formula & space group & case & measured & functional & remark & result \\
\hline
Hf₄NbC₄ & #87 & -3% biaxial strain in the (001) plane, other dimensions held & - & DFT-r2SCAN & - & calculated Eg 0.00 eV \\
ZrSiC2 & P63mc & - & - & DFT-PBEsol & doubtful & mean high-frequency relative permittivity 14.55; orientationally averaged refractive index in the long-wavelength limit 3.815 \\
TiTcPtAl & #216 & - & - & mTASK & doubtful & electron effective mass 0.16 m0 \\
HfTiPt₂Cu₂In₂ & #82 & - & - & MACE-MPA-0 (machine-learned potential) & - & atomic volume 17.5 A^3/atom \\
SiO₂ & #182 & -0.8% uniaxial strain along [11-20] & unstrained SiO2 (P3221): volume 12.56 Å³/atom (diffraction) & non-SCC DFTB (tight binding) & - & atomic volume 14.6 A^3/atom \\
In₅AlP₄Sb₂ & #25 & - & - & PBEsol0 & - & calculated Eg 1.32 eV \\
SrSnZr₂O₆ & #146 & at 4 GPa & - & WC & - & electron effective mass 0.75 m0 \\
Ti₄ZnRh & #129 & at 4 GPa & - & BEEF-vdW & - & density of states within about 0.4 eV of the Fermi energy 0.744 states/eV per atom \\
Mg₂AgAlTe₄ & #121 & -1% biaxial strain in the (100) plane & - & DFT-HSE06 & - & unit cell dimension c 12.35 Å; crystal density 4.500 g/cm³; mean NN distance 2.687 Å; min. Te–1NN distance 2.621 Å; longest Te–neighbour distance in the first coordination sphere 2.826 Å; relative change in the (100) interplanar spacing 1.272 % \\
Hg₂Li₂SrP₂ & #166 & - & - & MACE-MPA-0 (machine-learned potential) & without LO-TO splitting & ω_max(Γ) 330 1/cm \\
MgCd₈ & #139 & - & - & PET-OMAD-S (machine-learned potential) & - & lowest optical phonon frequency at Γ (imaginary shown as negative) 50.60 1/cm \\
double perovskite LiLa₂RuO₆ & - & +1.2% biaxial strain in the (001) plane & unstrained LiLa2RuO6 (P21/c): ordered moment 2.2 μB (powder, for Ru, neutron diffraction) & DFT-HSE06 & - & highest spin moment of any atom 2.131 μ_B; median energy of optical excitations 8.393 eV \\
Sr2RuCuZn6 & C2/m & +3% biaxial strain in the (001) plane, other dimensions held & - & DFT-HSE06 & - & density of states within about 0.2 eV of the Fermi energy 0.309 states/eV per atom; strain energy Es 13.20 meV per atom; mean in-plane stress σ∥ (positive = tensile) 3.046 GPa \\
SrAg₃Al₂ & #191 & -1.5% uniaxial strain along [0001] & - & r2SCAN+rVV10 & - & atomic volume 20.3 A^3/atom \\
MgLa₂HfO₆ & #146 & - & - & DFT-r2SCAN & - & median energy of optical excitations 8.952 eV \\
CoIn₃ & #136 & - & - & SCAN+rVV10 & - & density of states within about 0.4 eV of the Fermi energy 0.411 states/eV per atom \\
Ba₂CdPBi & #36 & - & - & AM05 & - & calculated Eg 0.33 eV \\
Ag4Fe2Sn2Se7S & Pm & at 2 GPa & - & r2SCAN+rVV10 & - & highest spin moment of any atom 3.349 μ_B \\
Ag₃AsO₄ & #218 & -2% biaxial strain in the (001) plane & unstrained Ag3AsO4 (P-43n): band gap 1.55 eV (powder, diffuse reflectance) & r2SCAN-L & - & calculated Eg 0.00 eV \\
SnB₂MoO₆ & #148 & - & - & DFT-r2SCAN & - & magnetization M 0.20 μ_B/atom \\
MoF6 & P-31m & - & - & DSH & - & calculated Eg 9.42 eV \\
TaPd₈ & #139 & - & - & DFT-r2SCAN & - & atomic volume 15.0 A^3/atom \\
Nb₆MoRu & #65 & - & - & MS-PBEl & doubtful: it includes the strain energy of another functional's geometry & total-energy difference E − E(ordered I4/mmm) 1.133 meV per atom \\
S & #14 & - & - & r2SCAN+D3(BJ) & - & electron effective mass 1.50 m0 \\
Fe3Ir2PdNi6 & Pmm2 & - & - & DFT-HSE06 & - & magnetization M 1.43 μ_B/atom \\
La4Ir3Ge & Pmm2 & - & - & DFT-r2SCAN & - & lattice constant a 4.201 Å; unit cell dimension b 4.360 Å; unit cell dimension c 10.81 Å; crystal density 10.10 g/cm³; mean NN distance 2.852 Å; min. Ge–1NN distance 2.597 Å \\
Sn₃S₂Se & #15 & - & - & GAM & doubtful: the gap is so narrow that the bands may be crossed or inverted & calculated smallest direct gap 0.133 eV \\
MgZrIrCo & #129 & - & - & DFT-PBEsol & - & atomic volume 15.4 A^3/atom \\
C₁₄H₁₂Ag₂F₆N₄S₄ & #2 & - & - & rVV10 & - & harmonic average of the effective mass of holes over crystal directions 4.087 m0; G_VRH 4.34 GPa; E_VRH 11.82 GPa; Poisson's ratio (Hill) 0.363 \\
C₄H₁₂Br₆O₄Ta₂ & #2 & - & - & HSE06+D3(BJ) & doubtful & harmonic average of the effective mass of holes over crystal directions 6.339 m0 \\
Li2LaSbTe3S & Pm & - & - & DFT-HSE06 & - & calculated Eg 1.39 eV \\
Ru6Ag6CuNi3 & Fmm2 & +6.75% shear strain between [001] and [100] & - & DFT-HSE06 & - & density of states within about 0.4 eV of the Fermi energy 0.594 states/eV per atom \\